At the PET-OMat-S (machine-learned potential) level, rhombohedral RuCo₃Cu(112̄0) surface (space group No. 160) (6.3 Å film) shows a surface energy of 2.27 J/m2.
At the hybrid DFT (HSE06) level, the (100) surface of Fe3Pt (space group I4/mmm) (7.3 Å film) (remark: doubtful: the run may have ended in a false, metastable or unconverged electronic or spin state) shows a work function of 4.43 eV.
According to r2SCAN+SOC, P substituting for Te (site 2 of 5) in La4SbTe7 (space group P-4m2) (1 in 14) has a density of states within about 0.4 eV of the Fermi level of 0.188 states/eV per atom.
In experiments on V5S8 (C2/m), the ordered moment is 1.5 μB (for V, neutron diffraction). At the DFT-PBEsol level, monoclinic pentavanadium octasulfide (space group No. 12) (remark: doubtful: the moment doesn't fit the electron count, so bands are partly filled on this k-mesh) shows a density of states within about 0.4 eV of the Fermi level of 0.662 states/eV per atom, a spin polarisation near the Fermi level of 18.43 % and a largest spin moment on one atom of 1.361 μB.
According to hybrid DFT (HSE06), the (010) surface of Li2TlCl3 (space group Immm) (12.8 Å film) has a surface energy of 0.11 J/m2.
According to DFT-PBEsol, a Si atom occupying a P lattice site in tetragonal ordered Mg₀.₅Cd₀.₅GeP₂ (space group No. 82) (1 in 16) has a net spin moment of the cell of 0.976 μB and a largest spin moment on one atom of 0.229 μB.
At the HISS level, a 2D slab of Hf₃PtS₈ shows an electron affinity of 4.87 eV.
At the DFT-PBEsol level, a Zr atom occupying a Hg lattice site in cubic mercury telluride (space group No. 216) (1 in 16) (remark: doubtful: the moment doesn't fit the electron count, so bands are partly filled on this k-mesh) shows a net spin moment of the cell of 1 μB and a largest spin moment on one atom of 0.487 μB.
According to DFT-PBEsol, a neutral Pd-on-Sn antisite defect (site 2 of 3) in tetragonal Sr₂PdCu₃Sn₄ (space group No. 115) (30-atom cell, from the pure elements) has a defect formation energy of 0.15 eV.
According to r2SCAN+D3(BJ)-ATM, orthorhombic Ti₃InO (space group No. 63) has a density of states within about 0.4 eV of the Fermi level of 0.592 states/eV per atom.
According to DFT (r2SCAN), a Ge atom occupying an In lattice site in tetragonal ordered CuIn₀.₅Al₀.₅Te₂ (space group No. 82) (1 in 5) has a substitution energy of 1.59 eV.
According to BEEF-vdW, a Ni atom occupying a Pt lattice site (site 1 of 2) in TiAl3-type VPt₃ (1 in 24) has a density of states within about 0.4 eV of the Fermi level of 0.958 states/eV per atom, a spin polarisation near the Fermi level of 22.36 %, a net spin moment of the cell of 4.203 μB and a largest spin moment on one atom of 0.832 μB.
At the rVV10 level, a 2D slab of trigonal MnSeTe (space group No. 156) (2 layers) shows a density of states within about 0.2 eV of the Fermi level of 0.545 states/eV per atom, a spin polarisation near the Fermi level of 12.95 %, a largest spin moment on one atom of 3.058 μB, a magnetocrystalline anisotropy (positive for an easy axis) of 0.020 meV/atom, a magnetocrystalline anisotropy per area of the film (positive for an easy axis) of 0.163 mJ/m² and an orbital moment of the most magnetic element of 0.053 μB.
According to hybrid DFT (HSE06), hexagonal ScCuGe (space group No. 189) has a density of states within about 0.4 eV of the Fermi level of 0.122 states/eV per atom.
In the lab, MnNi3 (alloy, Pm-3m) shows an ordered moment of 3.2 μB (for Mn, Neutron diffraction). At the DFT-PBEsol level, MnNi3 (space group I4/mmm) (remark: not the ground state) shows a density of states within about 0.2 eV of the Fermi level of 1.740 states/eV per atom, a mean Fermi velocity of 1.580 10⁵ m/s and a largest spin moment on one atom of 2.769 μB.
According to DFT (LDA), monoclinic Pd₂Au₇CuSn₆ (space group No. 6) has a density of states within about 0.4 eV of the Fermi level of 0.364 states/eV per atom.
At the PET-OMat-S (machine-learned potential) level, orthorhombic TaNi₃Pd₃Al (space group No. 42) shows a shear modulus (Hill average) of 80.12 GPa, a Young's modulus (Hill average) of 210.3 GPa, a highest zone-centre vibration of the computed cell of 269.9 cm⁻¹, an energy of mixing from TaPd6Al and TaNi6Al in the P4/mmm structure of 50.16 meV/atom, a Poisson's ratio (Hill average) of 0.312 and a longitudinal speed of sound in a polycrystal of 5.226 km/s.
According to DFT (r2SCAN), rhombohedral Ti₃MoC₄ (space group No. 166) has an energy of formation of -0.82 eV/atom.
At the hybrid DFT (HSE06) level, a S atom occupying an O lattice site (site 6 of 8) in β-bismuth niobate (1 in 16) shows a lattice constant a of 5.623 Å, a lattice constant b of 7.958 Å, a lattice constant c of 7.957 Å, a mean distance from the doped site to its 2 nearest neighbours of 2.475 Å and a change in volume per atom of 5.710 %.
According to HISS, tetragonal Ca₂LaAu₂(101) surface (space group No. 127) (7.6 Å film) has a density of states within about 0.2 eV of the Fermi level of 0.625 states/eV per atom.
According to r2SCAN+rVV10, Cu substituting for Pt (next to 4 Co and 8 Fe) in Fe4CoPt3 (space group C2/m) (1 in 12) (remark: doubtful: the cells may differ in a second way, such as a distortion that only some of them made, so their differences needn't come from the stated change) has a substitution energy of 0.75 eV.
According to PET-OMAD-S (machine-learned potential), monoclinic Ir₂Rh₃Pt₂ (space group No. 12) has an energy of formation of -0.01 eV/atom.
At the DFT (r2SCAN) level, orthorhombic ordered Sr₀.₅Ca₀.₅TiO₃ (space group No. 26) shows a calculated widest gap near the Fermi level of 2.752 eV and a calculated gap between filled and empty levels of 2.752 eV.
According to HSE06+D3(BJ), rhombohedral RhSb₃Se₈ (space group No. 166) (remark: doubtful: it includes the strain energy of another functional's geometry) has an energy of formation of -0.28 eV/atom.